Simulation summary

At the r2SCAN+SOC level, the neutral Srᵢ defect in AlIn₂Sr₂ [C2/m] (30-atom supercell) shows a density of states within about 0.4 eV of the Fermi level of 0.367 states/eV per atom.
According to PET-MAD-S 1.6 (machine-learned potential), Hg₄Cd₂ZnSTe₆ [Cm] has an energy of formation of -0.4 eV per atom.
According to r2SCAN, Ru₇Mo₃Ti₃ [R3m] has a density of states within about 0.4 eV of the Fermi level of 1.179 states/eV per atom.
At the r2SCAN level, Ag₃RbCs₂As₂ [R-3m] shows an elastic Debye temperature of 113.0 K.
According to PET-OMat-S (machine-learned potential), VC [P-6m2] has a volume of 9 Å³ per atom. Experiment gives VC (Fm-3m) a volume of 9.14 Å³/atom (diffraction).
According to optB88-vdW, TaHf2S4Te2 [Cm] has an energy of formation of -1.2 eV per atom.
According to r2SCAN, AlInSr₆ (100) [I4/mmm] (14.3 Å slab) has a mean distance to the nearest neighbour of 3.603 Å, a distance between the film's outermost nuclei of 11.79 Å and a shortest distance between two atoms of 3.382 Å.
At the HSEsol level, Si₃GeC₄ [Cm] (remark: doubtful: it includes the strain energy of another functional's geometry) shows an energy of mixing from SiC and GeC in the P63mc structure of 9.608 meV/atom.
According to optB88-vdW, Rh₆BaSi₄ [P-6m2] has a density of states within about 0.4 eV of the Fermi level of 0.383 states/eV per atom.
At the HSE06 level, the Cd_Mg defect in Pd₃La₂MgAs₄ [P-4m2] (sublattice concentration 1/4) shows a density of states within about 0.4 eV of the Fermi level of 0.273 states/eV per atom.
According to GAM, CrTl₂AgCl₆ [C2/m] has a largest spin moment on one atom of 3.136 μB.
At the r2SCAN level, NiCoGe₂ [Pmn2₁] shows a volume of 13 Å³ per atom.